First-principles data

titanium niobium molybdenum oxide (TiNbMo2O6) [R3], external pressure of 5 GPa / hybrid DFT (HSE06) / largest atomic spin magnetic moment 1.954 Bohr magnetons
C28H16N2 [C2/c] / vdW-DF3-opt2 (remark: doubtful: the cell isn't fully relaxed) / volume per atom 9.7 Å³/atom [experiment: volume = 10.38 Å³/atom (190 K, diffraction)]
Rb2GeClBr5 [I4mm], (001) plane strained biaxially by +1.6% / DFT (LDA) / computed E_gap 0.93 eV
Ag2FeGeSe4 [Pmn21] / PBEsol+DMFT (remark: not the ground state) / computed E_gap 0.00 eV
Fe-Rh-Ag-Ga compound FeRh4AgGa2 [P4/mmm] / SCAN+rVV10 / density of electronic states g(E) within roughly 0.2 eV on either side of the Fermi level 0.418 states/eV per atom / near-EF spin polarization -24.50 % / largest atomic spin magnetic moment 3.381 Bohr magnetons
Hg4SSeTe2 [C2] / hybrid DFT (HSE06) (remark: doubtful: it includes the strain energy of another functional's geometry) / energy relative to the I-42m ordering -10.05 meV per atom
Ni-Co-Sn compound Ni5Co2Sn [I4/mmm] / DFT-PBEsol / volume per atom 11.4 Å³/atom
ordered AlSe0.2S0.8 [Immm] / PET-OMAD-S (machine-learned potential) / G_VRH 25.66 GPa / aggregate Young's modulus Y (VRH) 68.40 GPa / Poisson's ratio (Voigt–Reuss–Hill average) 0.333 / polycrystalline P-wave velocity 5.561 km/s / transverse acoustic velocity vT in polycrystalline form 2.783 km/s / θD from elastic constants 360.4 K
Xe [P6_3/mmc] / SCAN+rVV10 / computed E_gap 6.80 eV [experiment: Xe (Fm-3m): band gap = 9.3 eV (exciton series limit in absorption and reflection)]
sodium sulfide (NaS) [Cmce], shear strain of +0.75% between the [100] and [010] directions / GLLB-SC / electron effective mass 0.83 mₑ
Mn-Ag-Sn compound MnAg4Sn [R3m] / BEEF-vdW / density of electronic states g(E) within roughly 0.4 eV on either side of the Fermi level 0.346 states/eV per atom / largest atomic spin magnetic moment 4.192 Bohr magnetons
Mn-Pt compound Mn3Pt [Pm-3n], parallel spin alignment / DFT-PBEsol / lattice constant a 4.547 Å / density ρ 12.71 g/cc / ⟨dNN⟩ 2.341 Å
PbCu2GeO4 [I222] / MACE-MPA-0 (machine-learned potential) / E_f -1.12 eV per atom
Al-Pt-Co compound Al5PtCo2 [I4/mmm] / optPBE-vdW / bulk modulus B 142 GPa
orthorhombic MoB / DFT-PBEsol / density of electronic states g(E) within roughly 0.2 eV on either side of the Fermi level 0.452 states/eV per atom / mean Fermi velocity ⟨vF⟩ 5.751 10⁵ m/s
H4MnO2F2 [C2/m], on the lattice of H4CuO2F2 / LDA+U / net magnetic moment μ 0.56 μB/atom
Ru-Al compound Ru2Al3 [I4/mmm] / hybrid DFT (HSE06) / density of electronic states g(E) within roughly 0.2 eV on either side of the Fermi level 0.186 states/eV per atom
Hf-Ir compound Hf5Ir [C2/m] / DFT-PBEsol / E_f -0.29 eV per atom
Ag4Fe2Sn2Se7S [Pm], external pressure of 2 GPa / DFT-PBEsol / volume per atom 24.0 Å³/atom
V-Mn-Fe compound V5MnFe4 [P4/mmm] / DFT (r2SCAN) (remark: doubtful) / density of electronic states g(E) within roughly 0.2 eV on either side of the Fermi level 0.650 states/eV per atom / near-EF spin polarization 32.79 % / G_VRH 99.59 GPa / aggregate Young's modulus Y (VRH) 230.2 GPa / elastic stiffness constant C11 237.6 GPa / elastic stiffness constant C12 50.05 GPa
Co-Mn compound Co4Mn3 [R-3m] / SevenNet-l3i5 (machine-learned potential) / G_VRH 94.78 GPa / aggregate Young's modulus Y (VRH) 258.7 GPa / elastic stiffness constant C11 554.9 GPa / elastic stiffness constant C12 306.8 GPa / elastic stiffness constant C13 173.4 GPa / elastic stiffness constant C33 483.9 GPa
HfZrSbP [P-6m2] / DFT (r2SCAN) / density of electronic states g(E) within roughly 0.2 eV on either side of the Fermi level 0.229 states/eV per atom / G_VRH 74.40 GPa / aggregate Young's modulus Y (VRH) 186.1 GPa / elastic stiffness constant C11 189.8 GPa / elastic stiffness constant C12 77.74 GPa / elastic stiffness constant C13 93.70 GPa
Nb-Cr-Pt compound NbCrPt14 [P-1] / DFT (r2SCAN) / net magnetic moment μ 0.15 μB/atom
LuFeSi [P4/nmm] / mBEEF (remark: doubtful: a missing or small moment may come from starting with too little spin, or none) / relative energy vs. the Pnma polymorph -77.32 meV per atom